DFT results

When TaRu2Cu [Fm-3m] is calculated with DFT (LDA), the volume is 14 Å^3/atom. We ran DFT-HSE06 on AgZn3 [I4/mmm] and found that its volume is 15 Å^3/atom. We ran r2SCANh on CdZn3SeS2Te [Cm] and found that its volume is 24 Å^3/atom. We ran r2SCAN+rVV10 on chalcopyrite CdSnSb2 ((100) plane strained biaxially by -2.4%) and found that its volume is 34 Å^3/atom. We ran BEEF-vdW on TlBiTe2 (thallium bismuth ditelluride) [R3m] and found that its volume is 38 Å^3/atom. When InB2As3 [Imm2] is calculated with DFT-r2SCAN, the volume is 18 Å^3/atom. We ran DFT-r2SCAN on SrRu2GeP [I4mm] and found that its volume is 18 Å^3/atom. We ran DFT-r2SCAN on LaCr2Si2C [P4/mmm] (-1% axial strain in the [001] direction) and found that its volume is 14 Å^3/atom. We ran DFT-r2SCAN on AgAuCdSiS4 [I-4] and found that its volume is 22 Å^3/atom. We ran DFT-HSE06 on CaPdGa2Sn [I4mm] and found that its volume is 21 Å^3/atom. When Pb2SnBr6 [R-3m] is calculated with rev-vdW-DF2, the volume is 35 Å^3/atom. We ran DFT-PBEsol on NaZn2AlSe3S [Cm] and found that its volume is 23 Å^3/atom. We ran DFT-PBEsol on Mg3CdHgSeTe4 [Cm] and found that its volume is 32 Å^3/atom. When Sc2Ni4BCSi2 [Amm2] is calculated with vdW-DF3-opt2, the volume is 12 Å^3/atom. As measured, unstrained CaAg2 (Imma) has a volume of 23.05 Å³/atom (diffraction). We ran BEEF-vdW on CaAg2 [Imma] ((010) plane strained biaxially by +3%) and found that its volume is 26 Å^3/atom. We ran MACE-MPA-0 (machine-learned potential) on Sc2Pd3In2 [R-3m] and found that its volume is 19 Å^3/atom. When Al3NAs2 [I-4m2] is calculated with DFT-PBEsol, the volume is 18 Å^3/atom. In experiments on AgGaSe2 (I-42d), the volume is 24.42 Å³/atom (diffraction). When chalcopyrite silver gallium diselenide is calculated with DFT (LDA), the volume is 23 Å^3/atom. Measurements on unstrained AlN (P63mc) find a volume of 10.43 Å³/atom (diffraction). When AlN (aluminium nitride) [F-43m] ((001) plane strained biaxially by +1.5%) is calculated with WC, the volume is 11 Å^3/atom. We ran LAK on Si5GeSn4 [R3m] (pressurized to 4 GPa) and found that its volume is 26 Å^3/atom. We ran DFT-PBEsol on Cs3Rb2CuSb2 [R-3m] and found that its volume is 40 Å^3/atom. We ran DFT (LDA) on double perovskite MgLa2GeO6 (pressurized to 5 GPa) and found that its volume is 11 Å^3/atom. When AlIn3O4Cl4 [Fmm2] is calculated with rVV10, the volume is 19 Å^3/atom. We ran DFT (LDA) on Ba3SrGa4Si4 [P-6m2] (-2.25% uniaxial strain along [0001]) and found that its volume is 24 Å^3/atom. When TaW2Nb [Immm] is calculated with DFT-HSE06, the volume is 17 Å^3/atom. We ran PET-MAD-S 1.6 (machine-learned potential) on La4Sc [R-3m] (pressurized to 1 GPa) and found that its volume is 33 Å^3/atom. We ran OFR2 on Hf2MoTiN2 [Amm2] and found that its volume is 14 Å^3/atom. We ran SevenNet-l3i5+D3(BJ) (machine-learned potential) on BeZnSeTe [R3m] and found that its volume is 22 Å^3/atom. We ran DFT-PBEsol on Rb2KNaPt2C4 [Cm] and found that its volume is 24 Å^3/atom. We ran optPBE-vdW on AlB2N3 [I-4m2] (at 3 GPa) and found that its volume is 7 Å^3/atom. When W6RhNi [Pm-3] is calculated with DFT (LDA), the volume is 15 Å^3/atom. When TaNbCo3Ni [R3m] is calculated with SevenNet-l3i5 (machine-learned potential), the volume is 13 Å^3/atom.